Formula	Space group	Case	Method	Remark	Result	expt.
Hf3Ta5Si8	Pm	-	DFT-PBE	-	average DOS within approximately ±0.4 eV of the Fermi level 0.478 states/eV per atom	-
Zr2N2ClBr	-	sheet	DFT-PBEsol	doubtful	E_vac − E_VBM 6.32 eV	-
Ir3V	Pm-3m, No. 221	using the VPt3 cell parameters	SCAN	-	average DOS within approximately ±0.2 eV of the Fermi level 0.494 states/eV per atom; mean Fermi speed 5.022 10⁵ m/s	-
NaTl-type LiCd	Fd-3m	-	DFT-r2SCAN	-	average DOS within approximately ±0.2 eV of the Fermi level 0.315 states/eV per atom; mean Fermi speed 10.88 10⁵ m/s	-
WTeSe	-	sheet	DFT-PBE	-	formation enthalpy -0.28 eV atom⁻¹	-
Al3Ga2ScN6	Cm, No. 8	-	DFT-PBE	-	directionally averaged hole effective mass (harmonic mean) 1.578 m_0	-
In4AgNi6Pd	Pmm2, No. 25	-	PET-OMat-S (machine-learned potential)	without LO-TO splitting	highest Γ-point phonon frequency 252 cm-1	-
KAsO2	Pbcm, No. 57	-1% equibiaxial strain in (100)	MACE-MPA-0 (machine-learned potential)	-	mean atomic volume 19.2 Å^3/atom	unstrained KAsO2 (Pbcm): volume 18.03 Å³/atom (diffraction)
AlCu2Ni	F-43m, No. 216	-	WC	-	average DOS within approximately ±0.2 eV of the Fermi level 0.398 states/eV per atom; mean Fermi speed 8.125 10⁵ m/s	-
Au5Ba	P6/mmm, No. 191	-	DFT-r2SCAN	-	average DOS within approximately ±0.2 eV of the Fermi level 0.456 states/eV per atom	-
Sn2Ge3SiN8	Pm, No. 6	+2% equibiaxial strain in (001)	GLLB-SC	doubtful	directionally averaged hole effective mass (harmonic mean) 2.031 m_0	-
Ta8Nb2C5	C2/m	-	DFT-PBEsol	-	d_min(Ta–first shell) 2.173 Å; longest Ta bond length in the first coordination shell 2.180 Å	-
BiSb3Te6	R3m, No. 160	-	SevenNet-l3i5+D3(BJ) (machine-learned potential)	-	mean atomic volume 31.9 Å^3/atom	-
Ga6PAs5	Cm, No. 8	-	DFT (LDA)	doubtful: it includes the strain energy of another functional's geometry	formation enthalpy -0.34 eV atom⁻¹	-
Sc2La2Si3	P-6m2, No. 187	at 1.5 GPa	PET-OMat-S (machine-learned potential)	-	mean atomic volume 28.3 Å^3/atom	-
PbGe	F-43m	+1.6% uniaxial strain along [111], other dimensions held	PET-OMAD-S (machine-learned potential)	-	energy difference ΔE with respect to the unstrained lattice 1.224 meV/atom; uniaxial stress σ (positive in tension) 0.746 GPa	-
CrInO3	Pna2_1, No. 33	-	DFT-PBE	-	net magnetization 0.60 μB/atom	-
ZnHgSiSe2S2	P-4, No. 81	+3% equibiaxial strain in (110)	DFT-PBEsol	-	directionally averaged hole effective mass (harmonic mean) 0.606 m_0; energy difference ΔE with respect to the unstrained lattice 9.789 meV/atom; average in-plane normal stress (+ tensile, − compressive) 2.362 GPa	-
SbO2Br	P4/mmm, No. 123	-	DFT-PBE	-	mean Fermi speed 2.331 10⁵ m/s	-
In3PSb2	I4/mmm, No. 139	-	DFT-r2SCAN	-	unit-cell edge length a 4.185 Å; length of lattice vector c 17.75 Å; crystal density 6.612 g/cm³; mean NN distance 2.830 Å; d_min(Sb–first shell) 2.974 Å; longest Sb bond length in the first coordination shell 3.198 Å	-
Ti2CN	P4/mmm, No. 123	+2% equibiaxial strain in (001)	DFT-PBEsol	-	calculated band-gap energy 0.00 eV	-
NaCl	P63/mmc	started as wurtzite	DFT-PBE	-	average high-frequency dielectric constant 2.177; polarization-averaged long-wavelength refractive index 1.476; double refraction (ne − no) 0.030	NaCl (Fm-3m): electronic permittivity 2.25 (table mostly at 300 K), refractive index 1.5443 (visible light)
HfSc2SiO7	Cm, No. 8	using the Sc2GeSiO7 cell parameters	HSEsol	-	calculated minimum direct energy gap 6.519 eV	-
PbMgS2	Pmmn, No. 59	uniaxially strained by +2% along [100]	DFT-PBEsol	without LO-TO splitting	highest Γ-point phonon frequency 266 cm-1	-
cubic perovskite SnPbO3	Pm-3m, No. 221	-	HSE06@PBE	-	calculated band-gap energy 3.38 eV	SnPbO3 (Fd-3m): band gap 2.8 eV (powder, UV-vis diffuse reflectance)
Ni2MgSi	P6_3/mmc, No. 194	-	SevenNet-l3i5 (machine-learned potential)	-	mean atomic volume 13.4 Å^3/atom	-
GaAuHf	P-6m2, No. 187	+3% equibiaxial strain in (0001)	vdW-DF-C09	-	mean atomic volume 18.3 Å^3/atom	-
Hf2SrBaO6	Imm2, No. 44	strained +3.38% in shear between [100] and [010]	MS2	-	calculated minimum direct energy gap 4.016 eV	-
CrTiC2	R-3m, No. 166	+1.6% equibiaxial strain in (0001)	DFT (LDA)	-	average DOS within approximately ±0.2 eV of the Fermi level 0.562 states/eV per atom; mean Fermi speed 2.654 10⁵ m/s	-
SnHfSe4	-	sheet, under an in-plane biaxial strain of +1%	PW91	-	E_vac − EF 6.00 eV	-
hexagonal FeTe	P63/mmc	-	SevenNet-0 (machine-learned potential)	doubtful: it relaxed to a cell whose proportions differ from the given one's by over 8%	mean atomic volume 18.3 Å^3/atom	volume 17.67 Å³/atom (diffraction)
RhNb	Pmma, No. 51	-	DFT-r2SCAN	-	unit-cell edge length a 4.579 Å; length of lattice vector b 2.811 Å; length of lattice vector c 4.888 Å; crystal density 10.34 g/cm³; mean NN distance 2.742 Å	a = 4.51, b = 2.813, c = 4.808 Å (diffraction, on the paper's own axes)